{"formula": "trigonal Rb₂LiIrBr₆", "sg": "P3̄m1, #164", "case": "-1.2% (112̄0) biaxial strain", "xc": "r2SCAN", "remark": "without LO-TO splitting", "highest optical phonon frequency at Γ [cm-1]": 282}
{"formula": "tetragonal HfZr₃W₄N₄", "sg": "I4mm, #107", "xc": "HSE06", "remark": "without LO-TO splitting", "highest optical phonon frequency at Γ [cm-1]": 591}
{"formula": "tetragonal CoNiZn₂", "sg": "P4/mmm, #123", "xc": "SOGGA", "remark": "without LO-TO splitting", "highest optical phonon frequency at Γ [cm-1]": 298}
{"formula": "Pb3Si2", "sg": "R-3m", "case": "on the lattice of Sn3Si2", "xc": "PBEsol", "remark": "without LO-TO splitting", "highest optical phonon frequency at Γ [cm-1]": 470}
{"formula": "hexagonal ScIrGa", "sg": "P6̄m2, #187", "xc": "HSEsol+SOC", "remark": "without LO-TO splitting", "highest optical phonon frequency at Γ [cm-1]": 261}
{"formula": "trigonal TaSnS₂Se₂", "sg": "P3m1, #156", "xc": "rVV10", "remark": "without LO-TO splitting", "highest optical phonon frequency at Γ [cm-1]": 330}
{"formula": "tetragonal InGa₃Sb₄", "sg": "P4̄m2, #115", "xc": "PBEsol", "remark": "without LO-TO splitting", "highest optical phonon frequency at Γ [cm-1]": 214}
{"formula": "rhombohedral MnTiF₆", "sg": "R3̄, #148", "xc": "r2SCAN", "remark": "without LO-TO splitting", "highest optical phonon frequency at Γ [cm-1]": 611}
{"formula": "rhombohedral ZrS₂", "sg": "R3̄m, #166", "case": "+1% (0001) biaxial strain", "lab value": "unstrained ZrS2 (1T trigonal, P-3m1): highest zone-centre phonon 334 cm⁻¹ (300 K, micro-Raman spectroscopy)", "xc": "r2SCAN+D3(BJ)", "remark": "without LO-TO splitting", "highest optical phonon frequency at Γ [cm-1]": 345}
{"formula": "NiAs-type ScTe", "xc": "r2SCAN", "remark": "without LO-TO splitting", "highest optical phonon frequency at Γ [cm-1]": 212}
{"formula": "tetragonal RbNaMg₂Bi₂", "sg": "P4mm, #99", "xc": "PET-OMat-S (machine-learned potential)", "remark": "without LO-TO splitting", "highest optical phonon frequency at Γ [cm-1]": 235}
{"formula": "tetragonal Bi₂OS₂", "sg": "P4/nmm, #129", "case": "+1.5% (110) biaxial strain", "xc": "MACE-MPA-0+D3(BJ) (machine-learned potential)", "remark": "without LO-TO splitting", "highest optical phonon frequency at Γ [cm-1]": 506}
{"formula": "TaPtGa", "sg": "F-43m", "xc": "PBEsol", "remark": "without LO-TO splitting", "highest optical phonon frequency at Γ [cm-1]": 201}
{"formula": "B3N2As", "sg": "P3m1", "xc": "r2SCAN", "remark": "without LO-TO splitting", "highest optical phonon frequency at Γ [cm-1]": 1045}
{"formula": "rhombohedral CdZn₄S₄Se", "sg": "R3m, #160", "xc": "PET-MAD-S 1.6 (machine-learned potential)", "remark": "without LO-TO splitting", "highest optical phonon frequency at Γ [cm-1]": 337}
{"formula": "rhombohedral CdHgZn₅Se₇", "sg": "R3m, #160", "xc": "r2SCAN", "remark": "without LO-TO splitting", "highest optical phonon frequency at Γ [cm-1]": 240}
{"formula": "rock salt InSe", "sg": "Fm3̄m, #225", "case": "+0.75% (001) biaxial strain", "lab value": "unstrained InSe (gamma (layered), R3m): highest zone-centre phonon 227 cm⁻¹ (Raman)", "xc": "HSE06", "remark": "without LO-TO splitting", "highest optical phonon frequency at Γ [cm-1]": 102}
{"formula": "rhombohedral Ir₃S₈", "sg": "R3̄, #148", "xc": "PBEsol", "remark": "without LO-TO splitting", "highest optical phonon frequency at Γ [cm-1]": 425}
{"formula": "cubic Al₃InAs₄", "sg": "P4̄3m, #215", "xc": "r2SCAN", "remark": "without LO-TO splitting", "highest optical phonon frequency at Γ [cm-1]": 368}
{"formula": "Ta2CoAl3", "sg": "R-3m", "case": "-0.5% uniaxial strain along [11-20]", "xc": "HSE06", "remark": "without LO-TO splitting", "highest optical phonon frequency at Γ [cm-1]": 554}
{"formula": "tetragonal SrMgTiPt₂", "sg": "I4̄m2, #119", "xc": "r2SCAN", "remark": "without LO-TO splitting", "highest optical phonon frequency at Γ [cm-1]": 314}
{"formula": "rhombohedral Sr₃Sb₂O₈", "sg": "R3̄m, #166", "xc": "r2SCAN", "remark": "without LO-TO splitting", "highest optical phonon frequency at Γ [cm-1]": 815}
{"formula": "rhombohedral HgCd₅S₄Te₂", "sg": "R3, #146", "xc": "Stillinger-Weber (force field)", "remark": "without LO-TO splitting", "highest optical phonon frequency at Γ [cm-1]": 352}
{"formula": "tetragonal MgVRh₂", "sg": "P4/mmm, #123", "xc": "PBEsol", "remark": "without LO-TO splitting", "highest optical phonon frequency at Γ [cm-1]": 305}
{"formula": "HfMoS3Te", "sg": "P3m1", "xc": "HSE06+D3(BJ)", "remark": "without LO-TO splitting", "highest optical phonon frequency at Γ [cm-1]": 468}
{"formula": "tetragonal ZrCuAg₂", "sg": "I4̄m2, #119", "xc": "PBEsol", "remark": "without LO-TO splitting", "highest optical phonon frequency at Γ [cm-1]": 197}
{"formula": "orthorhombic CdHgSTe", "sg": "Pmm2, #25", "case": "+0.8% (001) biaxial strain", "xc": "Stillinger-Weber (force field)", "remark": "without LO-TO splitting", "highest optical phonon frequency at Γ [cm-1]": 365}
{"formula": "orthorhombic VRh", "sg": "Cmmm, #65", "xc": "LDA", "remark": "without LO-TO splitting", "highest optical phonon frequency at Γ [cm-1]": 315}
{"formula": "InGaPSb", "sg": "P21/m", "xc": "PBEsol", "remark": "without LO-TO splitting", "highest optical phonon frequency at Γ [cm-1]": 313}
{"formula": "orthorhombic Ta₃TiW₄", "sg": "Cmmm, #65", "xc": "PBEsol", "remark": "without LO-TO splitting", "highest optical phonon frequency at Γ [cm-1]": 273}
{"formula": "Ti3Ge", "sg": "I4/mmm", "xc": "HSE06", "remark": "without LO-TO splitting", "highest optical phonon frequency at Γ [cm-1]": 315}
{"formula": "trigonal Au₂AgSn₂", "sg": "P3m1, #156", "xc": "PET-OMat-S (machine-learned potential)", "remark": "without LO-TO splitting", "highest optical phonon frequency at Γ [cm-1]": 121}